First-principles data

[WC] Al2Zr4CN (P-31m, trigonal): density of states within about 0.4 eV of the Fermi level = 0.361 states/eV per atom
[LDA] ReMoS4 (P-6m2, hexagonal): volume = 16.6 Å³/atom
[MACE-MPA-0 (machine-learned potential)] wurtzite beryllium selenide, (0001) biaxial strain, ε = +1.5%: energy relative to the unstrained cell = 4.439 meV/atom, mean in-plane stress, positive in tension = 2.600 GPa
[PBE] HfS2 (Pca21): energy relative to the P42/nmc structure = -129.3 meV/atom
[r2SCAN+rVV10] Ti2SiGe (C2/m), -2.4% biaxial strain in the (001) plane: density of states within about 0.2 eV of the Fermi level = 0.465 states/eV per atom, mean Fermi velocity = 3.604 10⁵ m/s
[r2SCAN] HfAl2MgO6 (P4/mmm, tetragonal): energy of formation = -2.98 eV/atom
[revTPSS] zinc-blende CuCl (F-43m): mean electron mass = 0.22 m_e; vs experimental value: electron mass 0.43 m_e (experimental value from a literature table)
[PBE] Ni2H (R-3m, rhombohedral), collinear AFM, moments changing sign from one (0001) plane to the next: net moment = 0.00 μB/atom
[LDA] ordered NiGe0.125Si0.875 (Pm, monoclinic): density of states within about 0.4 eV of the Fermi level = 0.290 states/eV per atom
[PBE] LaBa2SbO6 (R-3, rhombohedral), (0001) biaxial strain, ε = -1% (remark: without LO-TO splitting): top optical phonon = 684 cm-1
[PBE] AlGa5N3Sb3 (Pm, monoclinic): lattice constant a = 7.837 Å, lattice constant b = 3.262 Å, lattice constant c = 10.80 Å, density = 4.748 g/cm³, mean distance to the nearest neighbour = 2.177 Å, β of the conventional cell = 97.37 °
[LDA] Ni3Pd (R-3m, rhombohedral) (remark: doubtful: it includes the strain energy of another functional's geometry): energy of formation = 0.10 eV/atom
[optB88-vdW] ordered W0.5Mo0.5S3 (P4/mmm, tetragonal) (remark: doubtful): density of states within about 0.2 eV of the Fermi level = 0.659 states/eV per atom
[MACE-MPA-0 (machine-learned potential)] ZnMn2Ni (P4/mmm, tetragonal): volume = 13.1 Å³/atom
[PW91] ordered Cd0.5Hg0.5Se (P-4m2, tetragonal) (remark: without LO-TO splitting): top optical phonon = 168 cm-1
[r2SCAN] TlAlPAs (P3m1): elastic constant C44 = 26.77 GPa, Poisson's ratio (Hill average) = 0.280, longitudinal speed of sound in a polycrystal = 4.402 km/s, transverse speed of sound in a polycrystal = 2.433 km/s, elastic Debye temperature = 276.1 K
[PBE] ordered GaSe0.25S0.75 (Pm, monoclinic) (remark: doubtful: it includes the strain energy of another functional's geometry): energy of formation = -0.56 eV/atom
[PBE] Fe2ZnSe4 (Fd-3m, cubic), in the ferromagnetic phase (remark: doubtful: the average over energy may be far from the value at the Fermi level itself, and can even change the other way): density of states within about 0.4 eV of the Fermi level = 0.882 states/eV per atom, spin polarisation near the Fermi level = -71.82 %
[PBEsol] Ga3NPAs (Cm), +2% biaxial strain in the (001) plane, other dimensions held: density of states within about 0.2 eV of the Fermi level = 0.015 states/eV per atom, energy relative to the unstrained cell = 9.493 meV/atom, mean in-plane stress, positive in tension = 4.204 GPa
[PBE+D3(BJ)] CuAu-ordered Al0.5Ga0.5As: volume = 22.9 Å³/atom
[PBEsol] HfZrPb2O6 (Pmm2, orthorhombic): mean electron mass = 0.32 m_e
[r2SCAN] V3Mn3O8 (R-3m): net moment = 1.43 μB/atom
[PBE] GaYO3 (I4/mcm, tetragonal): energy of formation = -2.59 eV/atom
[LDA (VWN)] Ag2LaLi (P4/mmm, tetragonal), uniaxial strain ∥ [110]: +1.6%, transverse dimensions constant: calculated band gap = 0.00 eV